Simulation summary

formula	space group	system	functional	remark	result	measured
Rb2K2CdP2	R-3m	-	HSE06	-	calculated widest band gap in the vicinity of the Fermi level 1.360 eV; calculated highest occupied to lowest unoccupied eigenvalue gap 1.360 eV	-
In3Al3NP5	P3m1	-	GFN1-xTB (tight binding)	-	c44 23.04 GPa; Poisson's ratio from the Hill-averaged bulk and shear moduli 0.322; empirically predicted hardness H_V 4.250 GPa	-
Ta2RuCo5	Cmmm	Ag substituting for Ru, 1 in 4	AM05	doubtful: it includes the strain energy of another functional's geometry	energy of substitution 1.19 eV	-
Sr4Cu4ScAl3N4	I4mm	-	SOGGA11	doubtful: it includes the strain energy of another functional's geometry	ΔH_mix relative to SrCuAlN (P4/nmm) and SrCuScN (P4/nmm) 8.848 meV atom⁻¹	-
Zr4PtCu	P4/mmm	(110)-oriented surface, film 4.6 angstroms in thickness	optB88-vdW	doubtful: it includes the strain energy of another functional's geometry	E_surf 1.81 J/m2	-
RbCuCl3 (rubidium copper trichloride)	I4/mcm	(100)-oriented surface, film 14.1 angstroms in thickness	PBEsol+D3(BJ)	doubtful: the k-mesh, or the interpolation on it, may be too coarse	density of states within about 0.2 eV of the Fermi energy 0.128 states/eV per atom	-
MgPbSSe	P-6m2	(11-20)-oriented surface, film 10.0 angstroms in thickness	SCAN+rVV10	-	electron affinity χ 4.06 eV	-
Sc2BiS	Pmmn	-	PBEsol	-	volume 21.6 Å3/atom	-
Cu2ZnSiSTe3	Cm	-	HSE06	-	calculated widest band gap in the vicinity of the Fermi level 1.197 eV; calculated highest occupied to lowest unoccupied eigenvalue gap 1.197 eV	-
CaCoTeO5	C2/c	(110)-oriented surface, film 10.1 angstroms in thickness	r²SCAN	-	VBM depth below vacuum 4.70 eV	-
TiCoAl	P-62m	-	PBEsol	-	ΔH_f -0.53 eV atom⁻¹	-
NbFeGe	Pnma	-	PBEsol+SOC	-	density of states within about 0.4 eV of the Fermi energy 0.799 states/eV per atom	-
Ba4InO	I41/a	(001) surface, 18.0 Å film	mBEEF	-	density of states within about 0.2 eV of the Fermi energy 1.012 states/eV per atom	-
Pb5HgTe6	C2/m	neutral Te-site vacancy (site 2 of 2), simulation box of 36 atoms	HSE06	-	calculated highest occupied to lowest unoccupied eigenvalue gap 0.000 eV	-
In2Ga5P2As5	Imm2	neutral In-site vacancy (next to 4 As), 28-atom supercell, elemental reference states	r²SCAN	-	formation energy 3.52 eV	-
Pb4GeTe5	I4	-	HSE06	-	calculated smallest direct gap 1.274 eV	-
Ca2Au3Bi	P6/mmm	Na substitutional on Ca (next to 12 Au and 2 Ca), site fraction 1/12	r²SCAN	doubtful	density of states within about 0.4 eV of the Fermi energy 0.342 states/eV per atom	-
In2BiSe4	Imma	As substituting for Se (next to 1 Bi and 3 In), 1 in 16	r²SCAN	-	density of states within about 0.4 eV of the Fermi energy 0.211 states/eV per atom	-
rhombohedral aluminum carbide	-	Br substitutional on C (5-fold site), site fraction 1/27	PBEsol+D3(BJ)	doubtful: it includes the strain energy of another functional's geometry	energy of substitution 4.42 eV	-
MgHg3S3Se	R3m	(11-20)-oriented surface, film 4.2 angstroms in thickness	r²SCAN	-	calculated energy band gap 1.91 eV	-
KNaMoO2F4	P4/nmm	-	HISS	-	calculated energy band gap 4.29 eV	-
Fr4RbBr5	Immm	(100) surface, 10.2 Å film	HSE06	-	calculated energy band gap 4.58 eV	-
BaZn3Al4	P4/mmm	Pb substitutional on Al, site fraction 1/16	r2SCAN+rVV10+SOC	-	energy of substitution 0.36 eV	-
Pb4SnSe4Te	Cm	(010)-oriented surface, film 6.5 angstroms in thickness	HSE12s	-	calculated smallest direct gap 1.000 eV	bulk Pb4SnSe4Te (alloy, Fm-3m): band gap 0.14 eV (300 K, handbook value)